Simulation summary

[revPBE] PdNiAl3 (space group P3m1), (11-20) surface, 8.1 Å film: WF = 4.5 eV
[PBEsol] fluorite-type CuAl2, gold atom occupying a copper lattice site (Au_{Cu}), substitution level 1/8: cell parameter a = 5.769 Å, doped-site bond distance d_avg, averaged over the 8 nearest neighbours = 2.576 Å, atomic volume change ΔΩ/Ω0 = 1.984 %
[MACE-MPA-0+D3(BJ) (machine-learned potential)] Sn4Se5S3 (space group Cm) (remark: without LO-TO splitting): highest-frequency Γ mode without LO–TO splitting = 285 1/cm
[SevenNet-0 (machine-learned potential)] Hf4C3N (space group Pm-3m): GH = 143.6 GPa, Young's modulus E in the Hill approximation = 363.2 GPa, alloy formation enthalpy from the Fm-3m parent compounds HfN and HfC = -39.43 meV/atom, νH = 0.265, polycrystalline longitudinal sound velocity = 5.909 km s⁻¹, isotropic aggregate VS = 3.342 km s⁻¹
[PBE] Ga4In2PSb5 (space group Pm), neutral phosphorus-on-gallium antisite defect (P_{Ga}) (site 4 of 4), cell size N_atoms = 24: DOS within ~0.4 eV of EF = 0.158 states/eV per atom
[PBEsol] PdIr (space group R-3m): cell parameter a = 2.725 Å, unit-cell edge length c = 26.62 Å, density = 17.38 g/cm^3, mean distance to the closest neighbouring atom = 2.690 Å, shortest interatomic distance = 2.656 Å
[r2SCAN+rVV10] CdNiCl4 (space group C2/m): net magnetic moment μ = 0.3 Bohr magnetons per atom
[HSE06] Ga8TeSe3S4, sheet (remark: doubtful): electron affinity χ = 3.5 eV
[PBEsol] (11-20)-oriented CdPbSeTe surface (space group R3m), thickness t = 8.5 Å: computed energy band gap = 0.9 eV
[PBE] (110)-oriented B2 iron rhodium surface, thickness t = 8.5 Å: surface formation energy = 1.9 J m-2
[r2SCAN] Hf4PtCd (space group C2/m), (100) surface, 22.6 Å film (remark: doubtful: it includes the strain energy of another functional's geometry): surface formation energy = 2.8 J m-2
[RPBE] galena (PbS) (space group Fm-3m), neutral S interstitial, 32-atom cell: computed largest spacing between adjacent energy levels near the Fermi level = 0.571 eV, computed E_gap (HOMO-LUMO) = 0.571 eV [expt.: undoped PbS (galena, Fm-3m): band gap = 0.4 eV]
[r2SCAN] PbSeO3 (space group P21/m), sheet, 1 layer: electron affinity χ = 2.0 eV
[r2SCAN+D3(BJ)] In2TeSe (space group R3m): electron band mass = 0.11 m_0
[PET-OMat-S (machine-learned potential)] Ni6Pd3Fe2Mn (space group Pm): formation energy = -0.1 eV per atom
[PBEsol] (110)-oriented rock-salt lead telluride surface, thickness t = 13.6 Å: electron affinity χ = 4.0 eV [expt.: PbTe (Fm-3m): electron affinity = 4.6 eV (photoemission)]
[AM05] Ge7Si5 (space group Cm), neutral silicon-site vacancy (V_{Si}) (site 4 of 5), supercell of 36 atoms, under germanium-rich conditions (remark: doubtful: it includes the strain energy of another functional's geometry): defect formation enthalpy ΔHf = 2.9 eV
[PBEsol] Zn2Cd3O5 (space group R-3m), neutral cadmium-on-zinc antisite defect (Cd_{Zn}), cell size N_atoms = 30: DOS within ~0.4 eV of EF = 0.030 states/eV per atom
[PBEsol] ZrNbCN (space group R3m), (11-20) surface, 8.0 Å film: surface formation energy = 3.1 J m-2
[optB86b-vdW] Sn3Y (space group Pm-3m): cell volume per atom = 26 A^3/atom
[r2SCAN] (100)-oriented C54-titanium disilicide surface, thickness t = 4.8 Å (remark: doubtful: it includes the strain energy of another functional's geometry): surface formation energy = 2.0 J m-2
[LDA] Ga3AlPAs3 (space group Pm): cell volume per atom = 22 A^3/atom
[r2SCAN+D3(BJ)] cadmium chloride (space group R-3m): cell parameter a = 3.842 Å, unit-cell edge length c = 17.38 Å, density = 4.111 g/cm^3, mean distance to the closest neighbouring atom = 2.642 Å, average interlayer spacing = 5.792 Å [expt.: a = 3.854, c = 17.46 Å (hexagonal), density = 4.05 g/cm³ (hexagonal)]
[PBEsol] Ga5PAs4 (space group Cm), neutral gallium-site vacancy (V_{Ga}) (site 2 of 5), cell size N_atoms = 30 (remark: doubtful): M_tot per cell = 0.394 Bohr magnetons, largest local spin magnetic moment μ_spin = 0.074 Bohr magnetons
[PBEsol] (11-20)-oriented ZnCdS2 surface (space group R3m), thickness t = 7.9 Å: electron affinity χ = 4.1 eV
[LDA] (11-20)-oriented Pb2SSe surface (space group R-3m), thickness t = 8.5 Å (remark: doubtful: it includes the strain energy of another functional's geometry): surface formation energy = 0.5 J m-2
[r2SCAN] In3YN4 (space group Pm-3m), oxygen atom occupying a nitrogen lattice site (O_{N}) (next to 4 In and 2 Y), substitution level 1/16 (remark: doubtful: it includes the strain energy of another functional's geometry): substitution energy E_sub = -3.0 eV
[vdW-DF2] (11-20)-oriented MnSiSb2 surface (space group P3m1), thickness t = 5.9 Å: largest local spin magnetic moment μ_spin = 2.772 Bohr magnetons
[PET-OMat-S (machine-learned potential)] InAl3PAs2Sb (space group Amm2), neutral antimony-on-phosphorus antisite defect (Sb_{P}), supercell size: 32 atoms, reference: pure elements: defect formation enthalpy ΔHf = 1.1 eV
[PBE] NbTaC2 (space group P-6m2): cell volume per atom = 13 A^3/atom
[PBE+D3(BJ)] TaHfVSe6 (space group R3), free-standing 2D crystal, 1L (remark: doubtful): DOS within ~0.2 eV of EF = 0.448 states/eV per atom, largest local spin magnetic moment μ_spin = 1.511 Bohr magnetons
[PBE0] Al2Ga2SbAs3 (space group R3m): computed minimum vertical band gap = 1.139 eV